We ran vdW-DF-cx on Ir substituting for V in D022 VAl3 in I4/mmm (1 in 9) and found that its density of electronic states g(E) within roughly 0.4 eV on either side of the Fermi level is 0.334 states/eV per atom.

When Ag7Sn3 in C2/m is calculated with r2SCAN meta-GGA, the θ$_D$ from elastic constants is 160.2 K.

We ran SCAN+rVV10 on the point defect Nb$_{\mathrm{Sc}}$ in YScPt$_2$ intermetallic in Fm$\bar{3}$m (1 in 8) (remark: doubtful: it includes the strain energy of another functional's geometry) and found that its energy of substitution is 2.29 eV.

When VSn$_3$SSe$_7$ in Cm is calculated with BEEF-vdW, the magnetization M is 0.07 μB per atom.

When the point defect C$_{\mathrm{N}}$ in hafnium nitride (HfN) in P6$_3$/mmc (1 in 24) is calculated with DFT (PBEsol), the energy of substitution is 1.92 eV.

When Pd$_5$Sn intermetallic in C2/m is calculated with HSE12, the density of electronic states g(E) within roughly 0.2 eV on either side of the Fermi level is 0.320 states/eV per atom.

When the point defect Si$_{\mathrm{Al}}$ (site 1 of 3) in Mg$_5$Al$_9$ intermetallic in R$\bar{3}$m (1 in 36) is calculated with DFT-LDA, the density of electronic states g(E) within roughly 0.4 eV on either side of the Fermi level is 0.403 states/eV per atom.

When the point defect Fe$_{\mathrm{Zn}}$ (site 1 of 2) in α-Zn$_3$V$_2$O$_8$ (1 in 6) is calculated with HSEsol, the calculated max. energy gap near E$_F$ is 2.446 eV, the calculated electronic gap between occupied and empty levels is 2.446 eV, the net spin magnetic moment per cell is 4 μ_B and the maximum site-projected spin moment is 3.549 μ_B. When undoped Zn3V2O8 (Cmce) is measured, the band gap is 2.96 eV (powder, UV-vis absorption edge with integrating sphere).

We ran HISS on the (110) surface of MgNbRuAl intermetallic in F$\bar{4}$3m (8.8 Å film) (remark: doubtful: it includes the strain energy of another functional's geometry) and found that its specific surface energy is 2.19 J m⁻².

When the (110) surface of pyrite-type GeN$_2$ in Pa$\bar{3}$ (8.3 Å film) is calculated with WC (remark: doubtful: it includes the strain energy of another functional's geometry), the specific surface energy is 2.61 J m⁻².

When the (0001) surface of TaSn$_2$ intermetallic in P6$_2$22 (7.4 Å film) is calculated with DFT (PBEsol), the specific surface energy is 1.46 J m⁻².

We ran TASK on the (001) surface of scandium gallium nitride (Sc$_5$Ga$_2$N$_7$) in C2/m (13.7 Å film) and found that its CBM depth below vacuum is 1.37 eV.

We ran DFT (PBEsol) on Ga substituting for Ge (site 1 of 3) in MgLa2Ir3Ge4 in C222 (1 in 12) and found that its density of electronic states g(E) within roughly 0.4 eV on either side of the Fermi level is 0.595 states/eV per atom.

We ran HSE06 hybrid DFT on Co substituting for Rh in Y3IrRhPtZn3 in P3 (1 in 6) and found that its energy of substitution is 2.48 eV.

We ran r2SCAN+D4 on the point defect Ga$_{\mathrm{In}}$ (q = 0) in InGa$_3$AsSb$_3$ in R3m (32-atom cell, from the pure elements) (remark: doubtful: it includes the strain energy of another functional's geometry) and found that its defect formation enthalpy ΔH$_f$ is -0.13 eV.

We ran DFT (PBEsol) on InGa$_4$As$_4$Sb in Cm and found that its calculated electronic gap between occupied and empty levels is 0.000 eV.

We ran BEEF-vdW on the (111) surface of La$_2$NiGa$_6$ intermetallic in Fm$\bar{3}$m (5.1 Å film) and found that its calculated band-gap energy is 0.00 eV.

We ran r2SCAN meta-GGA on the (110) surface of Mg$_4$Sc$_5$Al intermetallic in P4/mmm (5.0 Å film) and found that its mean NN distance is 2.993 Å, its film thickness (nucleus to nucleus) is 3.522 Å and its shortest nearest-neighbor distance is 2.953 Å.

When the (010) surface of magnesium cadmium zinc oxide (Mg$_2$CdZnO$_4$) in Cm (5.0 Å film) is calculated with r2SCAN+rVV10, the ionization potential is 5.76 eV.

We ran r2SCAN meta-GGA on the (100) surface of Y4SiAs2Se in I-4m2 (11.5 Å film) and found that its density of electronic states g(E) within roughly 0.2 eV on either side of the Fermi level is 0.113 states/eV per atom.

When the (101) surface of CaCu8As4 in I4/m (7.1 Å film) is calculated with HSE06 hybrid DFT, the E$_{vac}$ − E$_F$ is 4.88 eV.

When lanthanum gold arsenide (LaAuAs) in P6$_3$/mmc is calculated with DFT (PBEsol), the volume per atom is 23.1 Å3/atom.

We ran PET-OMAD-S (machine-learned potential) on ScHf$_2$Zr$_4$ intermetallic in R$\bar{3}$m and found that its bulk modulus K is 83 GPa.

When a (001) film of NbGaF6 (about 13 Å thick (on the ordered crystal's own axes)) is calculated with MS1, the CBM depth below vacuum is 4.38 eV.